Computed values

hexagonal NiSrO3 (No. 194), uniaxial [1-100] strain of -1.5% by hybrid DFT (HSE06) → lattice constant a 5.331 Å, lattice constant c 4.739 Å, density 5.478 g/cm³, mean distance to the nearest neighbour 2.008 Å, shortest distance from Sr to its first shell of neighbours 2.659 Å, longest distance from Sr to its first shell of neighbours 2.913 Å; vs measured: unstrained NiSrO3 (P63/mmc): a = 5.354, c = 4.856 Å (powder X-ray diffraction)